DFT results

Crystal  Space group  Case  Method  Remark  Result  observed
Ge: germanium with 3 O added, structure 6ac2f8  -  -  Ours   (PBEsol)  -  energy from the start -4.47 eV  -
GdPdSb2  P4/nmm  -  DFT-r2SCAN  -  largest atomic moment 7.11 μB; magnetisation 0.00 T; size of the spin polarisation at Fermi level 0.0 %; lead of parallel spins over the best other order -10 meV per magnetic atom  -
PrNiAs2  P21/m  -  DFT-PBEsol  -  density 7.55 g/cm³; states at Fermi level 0.87 per eV per atom  -
ScPd2Tl  Fm-3m  -  r2SCAN+rVV10  -  net magnetic moment 0.00 μB per atom  -
L21 ScNi2Ga  -  -  DFT-r2SCAN  -  net magnetic moment 0.00 μB per atom  -
BP, doped with 10^18 cm⁻³ Be, grown at 1100 °C with anion share 0.5 and 10^−1 bar of hydrogen, annealed at 700 °C  -  -  Ours   (r2SCAN)  -  log10 of the holes per cm³ 17.82; acceptor level 0.0727 eV; log10 of the solubility per cm³ 19.13; supersaturation -0.437 eV  -
Ba2Pt  P-3m1, trigonal  -  DFT-PBE  -  density 5.65 g/cm³; energy above competing phases -51 meV/atom; cohesive energy 3.77 eV/atom; states at Fermi level 0.48 per eV per atom  -
Li4SiTe2S2  Pnma, orthorhombic  -  DFT-r2SCAN  -  net magnetic moment 0.00 μB per atom  -
CuGaSe2, doped with 10^19 cm⁻³ Li, grown at 950 °C with anion share 1 and copper share 1  -  -  HSE (33% exact exchange) defect energies with mass action  -  log10 of the compensating charge per cm³ 17.79; supersaturation -0.618 eV  -
NV⁻ in 3C-SiC with back C at (−1, −1, +0.5)% strain  -  -  Ours   (PBE)  -  zero-phonon line 1.126 eV; Huang-Rhys factor S 1.39  -
CuAlSnTe4  I-4, tetragonal  -  r2SCAN+rVV10  -  density 5.51 g/cm³; energy above competing phases 9 meV/atom; cohesive energy 3.35 eV/atom  -
CdI2  P42/nmc  (001) surface  r2SCAN+rVV10  -  surface energy 0.10 J/m²  -
Li6SnGe2O9  C2  -  DFT-r2SCAN  -  energy above competing phases 11 meV/atom  -
CuI:Zn (N_Zn = 10^16 cm⁻³, T_growth = 350 °C, anion share = 0.69)  -  -  HSE (33% exact exchange) with PBEsol spin-orbit shift  -  acceptor level 0.150 eV  -
ZrGeSb  P4/nmm  -  DFT-r2SCAN  -  net magnetic moment 0.00 μB per atom  -
Σ3(111) grain boundary in tantalum with segregated copper  -  -  Ours   (PBE)  -  segregation energy -1.63 eV per solute; embrittling potency -0.150 eV per solute; segregation energy of the least bound solute -1.63 eV; boundary expansion 0.495 Å  -
Si: the Si(001) surface with 1 C, 2 Cl and 1 Si added, structure 527c52  -  -  Ours   (PBEsol)  -  energy from the start -0.89 eV  -
In in a dilute Ag–In alloy at 340 °C and −0.5 GPa  -  -  DFT-PBEsol  positive pressure is hydrostatic tension  exchange barrier 0.490 eV  -
Hf2Pt5Au  P-62m  -  DFT-r2SCAN  -  density 19.38 g/cm³; energy above competing phases 40 meV/atom; cohesive energy 6.58 eV/atom; states at Fermi level 0.21 per eV per atom  -
Ir4Ga4Sn(001) surface  P4mm, tetragonal  -  DFT-r2SCAN  -  surface energy 0.86 J/m²  -
MgPt2(101) surface  I4/mcm, tetragonal  -  DFT-PBE  -  surface energy 0.01 J/m²  -
LiAlF4  P21/c, monoclinic  -  r2SCAN, with faces that PET-OMat relaxed and DFT didn't  -  formation energy of a 5 nm particle, from slabs that a learned potential alone relaxed -3.617 eV per atom  -
Ba3Lu2O5Se  P4/mmm  -  DFT-r2SCAN  without LO-TO splitting  highest zone-center phonon frequency 695 cm⁻¹  -
LiRhBi(110) surface  F-43m, cubic  -  r2SCAN+rVV10  -  surface energy 0.97 J/m²  -
CsCdBr3  P63/mmc  -  HSE06+D3  -  volume 33.4 Å³ per atom  CsCdBr3 (P63mc): volume = 34.87 Å³/atom (293 K, diffraction)
Tl2BeCl4  Pnma, orthorhombic  -  DD-RSH-CAM with spin-orbit coupling  -  computed excess of the least direct gap over the band gap by DD-RSH-CAM 0.04 eV  -
ScVGe  I4/mmm  -  DFT-r2SCAN  -  density 5.48 g/cm³; cohesive energy 4.85 eV/atom; states at Fermi level 0.643 per eV per atom  -
In2TeSe4  I4/m, tetragonal  -  r2SCAN+rVV10  -  formation energy -0.49 eV per atom  -
TiNb3WSb4  Cm, monoclinic  -  DFT-PBE  -  formation energy -0.23 eV per atom  -
Rb2CaH4  I4/mmm, tetragonal  -  DFT-r2SCAN  -  computed least direct gap 3.77 eV  -
CeC(100) surface  Fm-3m, cubic  -  r2SCAN+rVV10  -  work function 2.93 eV  -
Co2PtCu(0001) surface  P-3m1, trigonal  -  RPBE  -  adsorption energy of C by RPBE 3.47 eV; adsorption energy of CH3 by RPBE 0.88 eV; adsorption energy of C less that of CH3 by RPBE 2.59 eV  -